Ta2CN (space group P-6m2), O substituting for N (site 2 of 2), 25% O / HSE06 / average DOS within approximately ±0.4 eV of the Fermi level: 0.314 states/eV per atom
MgS (space group No. 59), Bi-for-Mg substitution (BiMg) (site 2 of 2), 1 of 24 replaced / rev-vdW-DF2 (remark: doubtful: the result may have an error that comes from the set-up or the analysis) / highest spin magnetic moment among all atomic sites: 0.421 μB
orthorhombic CuLa2O4 / r2SCAN / average DOS within approximately ±0.4 eV of the Fermi level: 0.139 states/eV per atom
CdK2S4Sn (space group No. 5), neutral K interstitial (K(i)), 32-atom host supercell / r2SCAN50 / calculated ε(lowest unoccupied) − ε(highest occupied): 3.024 eV / total spin moment ms of the cell: 1 μB / highest spin magnetic moment among all atomic sites: 0.219 μB
AlZnZr2 (space group No. 38), (010) slab, t_film = 6.7 Å / HSE12s / calculated VBM–CBM gap: 0.00 eV
AlAsGa2In3N5 (space group No. 8) / mBEEF / average DOS within approximately ±0.4 eV of the Fermi level: 0.073 states/eV per atom
InScSe3Zn (space group No. 11) / r2SCAN / average volume per atom: 25.9 Å^3/atom
Ni3Sr (space group No. 166) / r2SCAN / heat of formation: 0.04 eV atom⁻¹
Al2Ge2Yb (space group No. 164), (0001) slab, t_film = 20.2 Å / PBEsol / work function: 4.17 eV
In2LaNi9 (space group No. 127) / r2SCAN+rVV10 / average volume per atom: 13.6 Å^3/atom
HfS4Ti (space group No. 4) / TASK / calculated VBM–CBM gap: 0.85 eV
In3Yb, slab model of the (111) surface, approximately 8 Å thick, with Sn on the outermost In sites / HSE06 (remark: doubtful) / work function: 3.96 eV
Ge2Ni2PdPtSi2 (space group No. 6) / LDA (remark: doubtful: it includes the strain energy of another functional's geometry) / mixing energy relative to PtPdNi2Ge4 and PtPdNi2Si4 in the Pm structure: 9.705 meV/atom
F8MgSb2, neutral Sb vacancy (VSb) in a sheet, 33-atom host supercell / HSE06 / calculated maximum bandgap in the neighbourhood of the Fermi energy: 5.221 eV / calculated ε(lowest unoccupied) − ε(highest occupied): 0.370 eV / total spin moment ms of the cell: 1 μB / highest spin magnetic moment among all atomic sites: 0.629 μB
S6Se4Sn5 (space group No. 156), neutral S-on-Se antisite defect (SSe) (site 2 of 4), 45-atom host supercell / HSE06+D3(BJ) / calculated maximum bandgap in the neighbourhood of the Fermi energy: 1.360 eV / calculated ε(lowest unoccupied) − ε(highest occupied): 1.360 eV [experiment: undoped SnS1.2Se0.8 (alloy, P-3m1): optical gap 1.71 eV (300 K, piezoreflectance)]
A15 Cr3Si / LDA / average DOS within approximately ±0.4 eV of the Fermi level: 0.681 states/eV per atom